compound	space group	system	expt.	functional	remark	cell volume per atom [Å3/atom]
Mn$_2$CrSn	F$\bar{4}$3m	-	-	r²SCAN	-	17.0
B6N5P	Pmm2	-	-	GGA-PBEsol	-	6.7
MgGeN$_2$	I$\bar{4}$2d	-	-	MACE-MPA-0 (machine-learned potential)	-	12.2
BaSrAu2	P4/mmm	-	-	HSE12s+SOC	-	30.2
C14 ZrAl2	P63/mmc	-	-	BEEF-vdW	-	17.7
CoPdGe$_4$	R$\bar{3}$m	-	-	PET-OMat-S (machine-learned potential)	doubtful: it relaxed to a cell whose proportions differ from the given one's by over 8%	16.8
CdHfN$_2$	R$\bar{3}$m	biaxial ε$_∥$ = -0.8%, (0001) plane	-	GGA-PBEsol	-	12.3
Cs$_3$TaO$_2$S$_2$	Imm2	at 2 GPa	-	GGA-PBEsol	-	29.5
Sc$_2$AuIn	P4/mmm	at 0.5 GPa	-	HISS	-	20.9
ZrSSe	P3m1	+3% biaxial strain in the (0001) plane	-	r2SCAN+D3(BJ)	-	25.2
NbNi$_2$	Fd$\bar{3}$m	-	-	r²SCAN	-	12.7
In$_5$GaAs$_2$Sb$_4$	Cm	-	-	PET-MAD-S 1.6 (machine-learned potential)	-	31.6
Hf$_2$GaBi$_3$	P$\bar{4}$m2	at 3 GPa	-	vdW-DF3-opt1	-	22.9
FeB	Cmcm	-	FeB (Pnma): volume 8.23 Å³/atom (300 K, diffraction)	mBEEF	-	8.0
ordered Rb$_{0.5}$K$_{0.5}$AgSe	P$\bar{3}$m1	-	-	PET-OMat-S+D3(BJ) (machine-learned potential)	-	27.9
TaV	P4/nmm	SL with (m, n) = (4, 4)	-	GGA-PBEsol	-	15.4
ordered Rb$_{0.5}$Na$_{0.5}$MgP	P4mm	-	-	TPSS	-	25.6
LaAuZn$_3$	I4mm	-	-	GGA-PBEsol	-	19.5
Mn$_3$Pt	R$\bar{3}$m	-	Mn3Pt (Pm-3m): volume 14.08 Å³/atom (diffraction)	PET-OMat-S (machine-learned potential)	-	13.1
chalcopyrite CdSiAs$_2$	-	-	-	r²SCAN	-	24.0
Ba$_2$BiSbO$_6$	R$\bar{3}$	-	volume 15.66 Å³/atom (diffraction)	r2SCAN+D3(BJ)-ATM	-	15.6
BaAuSi2Ge	I4mm	-	-	GGA-PBEsol	-	20.8
TaRhP	P$\bar{6}$2m	-	-	GGA-PBEsol	-	14.0
L21 TiCo$_2$Ga	-	biaxial ε$_∥$ = +3%, (001) plane	unstrained TiCo2Ga (Fm-3m): volume 12.47 Å³/atom (diffraction)	r2SCAN-L	-	12.5
ordered MgS$_{0.8}$Te$_{0.2}$	I$\bar{4}$	-	-	r²SCAN	-	24.6
Ta$_2$WO$_8$	Cm	biaxial ε$_∥$ = +2.25%, (001) plane	-	GGA-PBEsol	-	14.3
ordered GeZr$_{0.5}$Ti$_{0.5}$O$_4$	Cmm2	-	-	GGA-PBEsol	-	10.5
YCu$_2$Al$_3$	P6/mmm	-	-	r2SCAN-L	-	16.3
Tl3AsSe3	R3m	at 1 GPa	Tl3AsSe3 (R3m) at ambient pressure: volume 28.50 Å³/atom (diffraction)	PET-MAD-S 1.6 (machine-learned potential)	-	28.9
TiPtSi	P-62m	-	-	GGA-PBEsol	-	14.6
ordered CdS$_{0.25}$Se$_{0.5}$Te$_{0.25}$	R3m	-	-	HSE	-	29.6
Sc$_2$PdAl$_6$	P$\bar{3}$m1	-	-	GGA-PBEsol	-	17.4